Simulation summary

crystal; symmetry; case; functional; remark; result; observed
cubic MnZrF6; -; -; DFT-PBE; -; net magnetic moment 0.6 μB/atom; -
tetragonal YC2; I4/mmm; +3% biaxial strain in the (100) plane; revPBE; -; "density of states within about 0.2 eV of the Fermi level 0.282 states/eV per atom; mean Fermi velocity 8.526 10⁵ m/s"; -
wurtzite ZnO; P63mc; +1.5% uniaxial strain along [11-20], other dimensions held; PET-OMat-S+D3(BJ) (machine-learned potential); without LO-TO splitting; highest zone-center phonon frequency 518 cm-1; ZnO (P63mc): highest zone-centre phonon = 552 cm⁻¹ (the silent B1 mode, at 10 K, by inelastic neutron scattering, on a single crystal)
Pb5SSeTe3; I4mm; -; BLYP; -; formation energy -0.5 eV/atom; -
GaBO2Te; Cc; -; DFT-PBEsol; -; calculated band gap 1.0 eV; -
Er2Cr3Pd2; Cmcm; -; DFT-PBE; -; formation energy 0.0 eV/atom; -
Na2Pd3Ni3Ge4; P6/mmm; +1% uniaxial strain along [0001]; DFT-PBE; -; volume 17 Å³/atom; -
monoclinic ordered Sn0.5Ge0.25Si0.25; C2/m; (100) in-plane biaxial strain of +1.5%; PET-MAD-S 1.6 (machine-learned potential); -; "energy relative to the unstrained cell 4.767 meV/atom; mean in-plane stress, positive in tension 1.765 GPa"; -
Mg2SnGeO6; Cm; -; DFT-PBEsol; -; calculated band gap 0.4 eV; -
rhombohedral YNbCS; R3m; under 6 GPa pressure; DFT-PBE; -; "density of states within about 0.2 eV of the Fermi level 0.271 states/eV per atom; mean Fermi velocity 3.359 10⁵ m/s"; -
orthorhombic tungsten ruthenium oxide (WRu3O8); Pmmm; (001) in-plane biaxial strain of -0.5%; PET-MAD-S 1.6 (machine-learned potential); -; volume 11 Å³/atom; -
MgIr2O4; Fd-3m; +3% biaxial strain in the (001) plane, other dimensions held; HSE06@PBE; -; calculated smallest direct gap 2.503 eV; -